{"formula": "Bi6Se2Te7", "sg": "#12", "xc": "rev-vdW-DF2", "directionally averaged hole effective mass (harmonic mean) [m_0]": 0.113}
{"formula": "indium phosphide (InP)", "sg": "#187", "xc": "PET-OMAD-S (machine-learned potential)", "cell volume per atom [Å3/atom]": 21.1, "lab value": "InP (F-43m): volume 25.27 Å³/atom (diffraction)"}
{"formula": "Mo2S3Se", "case": "sheet, +2% biaxial strain in its plane", "xc": "GFN1-xTB (tight binding)", "directionally averaged hole effective mass (harmonic mean) [m_0]": 1.148, "energy difference ΔE with respect to the unstrained lattice [meV/atom]": 7.950, "average in-plane stress (tensile positive) [N/m]": 1.955}
{"formula": "RuNi3SiGe3", "sg": "#6", "xc": "DFT (PBEsol)", "cell volume per atom [Å3/atom]": 13.2}
{"formula": "magnesium zinc oxide (MgZnO2)", "sg": "#12", "case": "+3% uniaxial strain along [010], other dimensions held", "xc": "r2SCAN meta-GGA", "static relative permittivity": 18.3}
{"formula": "GeSSe", "sg": "P3m1", "xc": "DFT-LDA", "formation energy per atom [eV atom⁻¹]": -0.27}
{"formula": "iron nickel silicide (FeNiSi2)", "sg": "#31", "case": "-1.5% biaxial strain in the (001) plane", "xc": "DFT (PBE)", "remark": "doubtful: the gap is so narrow that the bands may be crossed or inverted", "computed electronic band gap [eV]": 0.03}
{"formula": "magnesium zinc oxide (MgZn3O4)", "sg": "#38", "case": "-2% uniaxial strain along [010]", "xc": "CHGNet 0.3.0 (machine-learned potential)", "energy difference ΔE with respect to the unstrained lattice [meV/atom]": 1.274, "uniaxial normal stress (compression negative) [GPa]": -1.697}